Q: What does hybrid DFT (HSE06) give for LaZnSbO (space group P4/nmm)?
A: The theoretical E_g^dir is 0.57 eV.

Task: estimate the DFT (r2SCAN) result for Sn2SCl2 (space group Fdd2, orthorhombic).
Answer: crystal density 3.90 g/cm3 and cohesive energy (E_coh) 3.21 eV atom⁻¹

Task: estimate the DFT (r2SCAN) result for Ca2Mg(BO3)2 (space group C2/m, monoclinic).
Answer: electronic contribution to the dielectric constant from r2SCAN 3.04

Q: What does r²SCAN+rVV10 give for BiAlCl6 (space group P-1, triclinic)?
A: The mean atomic volume is 27.5 Å³/atom.
As measured, BiAlCl6 (P21/c) has a volume of 29.79 Å³/atom (diffraction).

Task: estimate the DFT (r2SCAN) result for TbNi2Sn2 (space group P4/nmm, tetragonal).
Answer: formation energy from the elements -0.51 eV atom⁻¹

Q: What does DFT (r2SCAN) give for ScBrO2 (space group R-3m, rhombohedral)?
A: The crystal density is 4.39 g/cm3, the energy relative to competing phases is 230 meV per atom and the cohesive energy (E_coh) is 4.94 eV atom⁻¹.

Q: What does r²SCAN+rVV10 give for Cs2TaO3F (space group P1, triclinic)?
A: The net magnetization is 0.00 μB/atom.

Task: estimate the DFT (r2SCAN) result for high-temperature barium metasilicate.
Answer: total (electronic + ionic) dielectric constant 12.4
As measured, it has a static permittivity of 11.1 (polycrystal, 92.4% dense, Hakki-Coleman resonator).